Computed values

* indium monosulfide (space group I4/mmm): r²SCAN (remark: has imaginary modes; without LO-TO splitting) top zone-centre optical mode 301 cm⁻¹; vs expt.: InS (Pnnm): highest zone-centre phonon 317.6 cm⁻¹ (single crystal, 300 K, Raman scattering)
* MgCo6Ge6 (space group P6/mmm): r²SCAN (remark: has imaginary modes; without LO-TO splitting) top zone-centre optical mode 372 cm⁻¹
* CaPdVO5 (space group P-1): r²SCAN (remark: without LO-TO splitting) top zone-centre optical mode 886 cm⁻¹
* A-phase vanadium dioxide (space group P4/ncc): r2SCAN+U (remark: without LO-TO splitting) top zone-centre optical mode 931 cm⁻¹; vs expt.: VO2 (low-temperature phase, P21/c): highest zone-centre phonon 710 cm⁻¹ (infrared-active, E perpendicular to a_m, infrared spectroscopy)
* fenaksite (KNaFeSi4O10): r2SCAN+U (remark: without LO-TO splitting) top zone-centre optical mode 1140 cm⁻¹
* KCoO2 (space group P4/nmm): r2SCAN+U (remark: without LO-TO splitting) top zone-centre optical mode 780 cm⁻¹
* sodium tetrahydroxyborate (space group P212121): r²SCAN (remark: without LO-TO splitting) top zone-centre optical mode 3749 cm⁻¹
* double perovskite barium neodymium niobate: r²SCAN (remark: without LO-TO splitting) top zone-centre optical mode 778 cm⁻¹
* palladium dioxide (space group P-3m1): r2SCAN+rVV10 (remark: without LO-TO splitting) top zone-centre optical mode 594 cm⁻¹
* Ba3(VO)2(PO4)4 (space group P-1): r²SCAN (remark: without LO-TO splitting) top zone-centre optical mode 1153 cm⁻¹
* Sn2Sb2Te4S (space group P-3m1): r2SCAN+rVV10 (remark: has imaginary modes; without LO-TO splitting) top zone-centre optical mode 195 cm⁻¹
* ScSeS (space group P21): r²SCAN (remark: has imaginary modes; without LO-TO splitting) top zone-centre optical mode 323 cm⁻¹
* TeSO4 (space group Cc): r²SCAN (remark: without LO-TO splitting) top zone-centre optical mode 1028 cm⁻¹
* KYCu2O4 (space group P4/mmm): r²SCAN (remark: without LO-TO splitting) top zone-centre optical mode 580 cm⁻¹
* BaYCuO3 (space group Cmcm): r²SCAN (remark: without LO-TO splitting) top zone-centre optical mode 661 cm⁻¹
* C-type erbium disilicate: r²SCAN (remark: without LO-TO splitting) top zone-centre optical mode 1093 cm⁻¹
* Zn2P2S6 (space group C2/m): r2SCAN+rVV10 (remark: without LO-TO splitting) top zone-centre optical mode 565 cm⁻¹; vs expt.: highest zone-centre phonon 578 cm⁻¹ (at room temperature, by Raman spectroscopy, on a single crystal)
* BiGaAl2Se6 (space group C2/c): r2SCAN+rVV10 (remark: without LO-TO splitting) top zone-centre optical mode 445 cm⁻¹
* Ba2InF7 (space group P21/c): r²SCAN (remark: without LO-TO splitting) top zone-centre optical mode 451 cm⁻¹
* LaY3O6 (space group C2): r²SCAN (remark: without LO-TO splitting) top zone-centre optical mode 577 cm⁻¹
* Co2Si (space group Pnma): r²SCAN (remark: without LO-TO splitting) top zone-centre optical mode 425 cm⁻¹
* cubic quadruple perovskite CaMn7O12: r2SCAN+U (remark: without LO-TO splitting) top zone-centre optical mode 592 cm⁻¹
* Sr3CaNi2W2O12 (space group P1): r2SCAN+U (remark: without LO-TO splitting) top zone-centre optical mode 843 cm⁻¹
* strontium zirconate (space group P4/mbm): r²SCAN (remark: without LO-TO splitting) top zone-centre optical mode 771 cm⁻¹